Simulation summary

formula  symmetry  system  experiment  theory  remark  result
Sb4S3Te3  Immm  at 4 GPa  -  DFT (PBEsol)  -  mean atomic volume 25.2 Å³ per atom
monoclinic La2GeSiO7  Cm  -  -  DFT (PBEsol)  -  transverse acoustic velocity v_T in polycrystalline form 2.386 km/s; Debye temperature from elastic constants 324.5 K
Pb3SSeTe  I4mm  -  -  DFT-LDA  -  theoretical minimum direct energy gap 0.375 eV
pyrite-type iridium dioxide  -  -  IrO2 (P42/mnm): formation enthalpy -249.4 kJ/mol  DFT (PBEsol)  -  formation energy per atom -0.81 eV/atom
awaruite (Ni3Fe)  -  -  volume 11.14 Å³/atom (diffraction)  EAM (force field)  -  mean atomic volume 11.1 Å³ per atom
InGa2Al2Sb5  Imm2  -1% biaxial strain in the (100) plane  -  SCAN  -  theoretical band gap 0.41 eV
orthorhombic indium(III) antimonide  Pmmn  -  InSb (F-43m): volume 33.98 Å³/atom (diffraction)  DFT-LDA  doubtful  mean atomic volume 26.9 Å³ per atom
MoSSe  P-3m1  -  -  vdW-DF-cx  -  formation energy per atom -0.95 eV/atom
diamond cubic elemental silicon  -  -  a = 5.43 Å (diamond, 300 K), density 2.33 g/cm³ (diamond type)  DFT (PBE)  -  lattice parameter a 5.470 angstrom; density 2.279 g/cc; mean nearest-neighbour distance 2.369 angstrom
Mg2AgSn2  I41/amd  +1.5% biaxial strain in the (100) plane  -  DFT (PBE)  -  theoretical band gap 0.00 eV
orthorhombic GeSiO4  P21212  (100) in-plane biaxial strain of +2.4%, no out-of-plane cell relaxation  -  rigid-ion Morse (force field)  -  E_strain 20.21 meV/atom; average in-plane normal stress (+ tensile, − compressive) 14.22 GPa
orthorhombic Ir6Li6Zn2SnGe  Fmm2  -  -  DFT-LDA  -  formation energy per atom -0.26 eV/atom
trigonal SbAlPAs  P3m1  -  -  DFT (PBE)  -  mean atomic volume 28.3 Å³ per atom
rock-salt hafnium monocarbide  Fm-3m  -  -  DFT (PBE)  without LO-TO splitting  highest optical phonon frequency at Γ 433 cm-1
CaHgCl4  -  atomically thin sheet  -  DFT (PBEsol)  -  theoretical minimum direct energy gap 2.694 eV
Y2O3  R-3c  +0.75% biaxial strain in the (0001) plane  unstrained Y2O3 (Ia-3): highest zone-centre phonon 592 cm⁻¹ (powder, Raman)  DFT (PBE)  without LO-TO splitting  highest optical phonon frequency at Γ 557 cm-1
delta-tantalum mononitride  Fm-3m  -  TaN (P6/mmm): volume 11.31 Å³/atom (diffraction)  DFT (PBE)  -  mean atomic volume 10.8 Å³ per atom
GeSb2S4  -  atomically thin sheet  -  SCAN  -  theoretical band gap 0.28 eV
YSc2AlN4  Pmm2  -  -  MACE-MPA-0 (machine-learned potential)  -  formation energy per atom -1.54 eV/atom
tetragonal CsLiPb2Cl6  P4/mmm  -  -  DFT-LDA  -  mean atomic volume 33.3 Å³ per atom
tetragonal MnAu2  I4/mmm  -  -  DFT (PBEsol)  -  mean atomic volume 16.2 Å³ per atom
rhombohedral indium(II) selenide  R3m  (0001)-plane biaxial strain: -0.75%  unstrained InSe (rhombohedral, R3m): smallest direct gap 1.35 eV  DFT-LDA  -  theoretical minimum direct energy gap 0.229 eV
YNbO4  P-4m2  -  YNbO4 (M fergusonite (monoclinic), C2/c): highest zone-centre phonon 832 cm⁻¹ (Raman-active modes only, Raman spectroscopy)  DFT (PBEsol)  without LO-TO splitting  highest optical phonon frequency at Γ 647 cm-1
tetragonal ThPt2Si2  P4/nmm  -  -  DFT (PBEsol)  -  mean atomic volume 17.6 Å³ per atom
orthorhombic In3AlP3As  Amm2  -  -  DFT-LDA  -  formation energy per atom -0.11 eV/atom
monoclinic In4Ga3P3Sb4  Cm  external pressure of 1.5 GPa  -  DFT-LDA  -  mean atomic volume 26.7 Å³ per atom
hexagonal BiAgO2  P63/mmc  -  -  DFT (PBE)  without LO-TO splitting  highest optical phonon frequency at Γ 569 cm-1
Si2CGe  I-42d  -1% biaxial strain in the (001) plane  -  DFT (PBEsol)  -  conduction-band effective mass 0.23 m_0
Ti3Al  I4/mmm  -  Ti3Al (P63/mmc): formation enthalpy -101.2 kJ/mol (from fcc Al and alpha-Ti)  revTPSS  doubtful: it includes the strain energy of another functional's geometry  formation energy per atom -0.26 eV/atom
rhombohedral ZrSi4CGe4  R3m  -  -  MS2  -  average DOS within approximately ±0.2 eV of the Fermi level 0.431 states/eV per atom
rhombohedral RuPt  R-3m  -  -  DFT (PBEsol)  -  density 17.35 g/cc; mean nearest-neighbour distance 2.712 angstrom; lattice parameter a 2.720 angstrom; unit-cell parameter c 13.27 angstrom; avg. NN distance at the Pt site (12 neighbors) 2.716 angstrom
tetragonal HfZrTi2O8  P422  under uniaxial strain of -1.5% in the [110] direction  -  SCAN  -  theoretical minimum direct energy gap 3.389 eV